[r²SCAN] ThNi2 (Fd-3m, cubic): V/N = 16.1 Å³/atom; vs experimental value: ThNi2 (P6/mmm): volume = 17.47 Å³/atom (diffraction)
[r²SCAN] MgZn4SnO6 (P3m1, trigonal): calculated lowest direct band-gap energy E_dir = 0.666 eV
[PW91] BaPbZr2O6 (Pmm2): calculated electronic band gap = 3.42 eV
[PBEsol] TiNiSi2 (P4/mmm, tetragonal), -2% biaxial strain in the (001) plane: lattice parameter a = 3.701 Å, c-axis lattice parameter = 3.560 Å, volumetric mass density = 5.542 g/cc, ⟨dNN⟩ = 2.568 Å, shortest Si–neighbor distance in the first coordination shell = 2.568 Å, first-shell Si bond distance (max.) = 2.617 Å
[PET-OMat-S (machine-learned potential)] TiMoCSi (R3m, rhombohedral), +3.6% shear strain between [11-20] and [1-100]: E_strained − E_unstrained = 3.102 meV/atom, σ_shear = 2.125 GPa
[PBE+D3(BJ)] Ti2CS2 (I4/mmm, tetragonal), +1% biaxial strain in the (001) plane, other dimensions held: ⟨dNN⟩ = 2.244 Å, shortest C–neighbor distance in the first coordination shell = 2.044 Å, first-shell C bond distance (max.) = 2.044 Å
[PBEsol] Co6Pd (C2/m, monoclinic): lattice parameter a = 7.910 Å, lattice parameter b = 3.533 Å, c-axis lattice parameter = 5.591 Å, volumetric mass density = 9.873 g/cc, ⟨dNN⟩ = 2.416 Å, angle between the a and c axes of the conventional cell = 97.99 deg
[PBE] ordered In0.25Ga0.75P0.25As0.75 (Pmm2, orthorhombic): first-shell In bond distance (max.) = 2.648 Å
[LDA] Ti2CN (R-3m): density of states within about 0.2 eV of the Fermi energy = 0.340 states/eV per atom, Fermi-surface average of vF = 5.868 10⁵ m/s
[PBEsol] sphalerite (ZnS): polycrystalline shear modulus in the Voigt-Reuss-Hill approximation = 34.95 GPa, E_VRH = 91.36 GPa, C11 = 107.1 GPa, C12 = 64.89 GPa, C44 = 48.98 GPa; vs experimental value: shear modulus = 33 GPa (cubic, polycrystal, 293 K), Young's modulus = 75 GPa (zincblende), C11 = 101 GPa (zincblende, single crystal, 298 K), C12 = 65 GPa (cubic, single crystal), C44 = 46.13 GPa (β, single crystal)
[PET-OMAD-S (machine-learned potential)] LiZn2 (P6/mmm, hexagonal): wavenumber of the lowest-lying optical phonon at the Brillouin zone centre (negative if imaginary) = -37.64 cm⁻¹
[r2SCAN+D3(BJ)] InTe (P63/mmc, hexagonal): V/N = 36.1 Å³/atom; vs experimental value: InTe (Fm-3m): volume = 29.22 Å³/atom (diffraction)
[PET-OMAD-S (machine-learned potential)] In2GaPSb2 (I-4m2), +1% uniaxial strain along [001]: E_strained − E_unstrained = 0.395 meV/atom, uniaxial stress (tension positive) = 0.447 GPa
[PBE] LiAgF2 (R-3m, rhombohedral), -1% uniaxial strain along [1-100]: CBM effective mass = 1.05 m0
[HSE06@PBE] Ga2AlP3 (P3m1, trigonal), +1.2% shear strain between [11-20] and [1-100]: calculated lowest direct band-gap energy E_dir = 2.556 eV
[PBE] NiPt5GeSi5 (Pm): V/N = 14.6 Å³/atom
[PBEsol] LiInCl4 (R-3m, rhombohedral), at 6 GPa: change in cell volume = -13.43 %
[r²SCAN] Sn2GeTe3 (P-3m1, trigonal) (remark: doubtful: the gap is so narrow that the bands may be crossed or inverted): calculated lowest direct band-gap energy E_dir = 0.204 eV
[MACE-MPA-0 (machine-learned potential)] MnMoGe2 (P21): bulk modulus K = 114 GPa
[PBEsol] L21 Ni2MnSb: volumetric mass density = 9.185 g/cc, ⟨dNN⟩ = 2.585 Å, lattice parameter a = 5.969 Å, average Sb-site bond length (8 nearest neighbors) = 2.585 Å; vs experimental value: a = 6.001 Å (L2_1)
[rev-vdW-DF2] Sr3Hf2O7 (I4/mmm, tetragonal), on the lattice of Sr3Ru2O7: calculated electronic band gap = 3.87 eV
[PET-OMat-S (machine-learned potential)] La2Au2GeIn (P3m1, trigonal): V/N = 25.3 Å³/atom
[LDA] Sn2Sb2Te5 (R3m, rhombohedral): ΔEf = -0.15 eV per atom
[LDA] BaMgTe2O7 (Ama2, orthorhombic), +3% uniaxial strain along [100], other dimensions held: calculated lowest direct band-gap energy E_dir = 1.950 eV